Simulation summary

| formula | symmetry | system | theory | remark | result | observed |
|---|---|---|---|---|---|---|
| Föppl-structure lithium peroxide | - | Ag_Li center (site 2 of 2), 1 in every 16 substituted | DD-RSH-CAM | - | calculated largest eigenvalue gap in the neighborhood of the Fermi level 6.235 eV; calculated E_LUMO − E_HOMO 6.235 eV | undoped LiO (P63/mmc): optical gap 3.0 eV (powder, 295 K, UV/Vis diffuse reflectance) |
| Hg4ZnSe5 | I-4m2 | Ag_Zn center, 1 in every 5 substituted | HISS | - | calculated largest eigenvalue gap in the neighborhood of the Fermi level 0.539 eV; calculated E_LUMO − E_HOMO 0.000 eV | - |
| CaIn3Bi2(001) surface | C2/c | 13.4 Å thick film | HSE06 | - | calculated E_g 0.00 eV | - |
| Nb5AlSn2(101) surface | I4/mcm | 9.2 Å thick film | HISS | doubtful: it includes the strain energy of another functional's geometry | surface formation energy 2.04 J m⁻² | - |
| LaNiCu2(11-20) surface | R3m | 6.2 Å thick film | LDA | - | workfunction 3.68 eV | - |
| YScIn2N4 | C2/m | - | DD-r2SCANH | - | calculated largest eigenvalue gap in the neighborhood of the Fermi level 2.279 eV; calculated E_LUMO − E_HOMO 2.279 eV | - |
| Hf2ZrNbS8 | Pm | V_S⁰ center (site 5 of 8), 24 atoms/cell | r2SCAN | - | density of states within about 0.4 eV of the Fermi energy 0.446 states/eV per atom | - |
| MnTiVSe4 | P1 | Sn_Ti center, 1 in every 4 substituted | r2SCAN | - | energy of substitution 3.08 eV | - |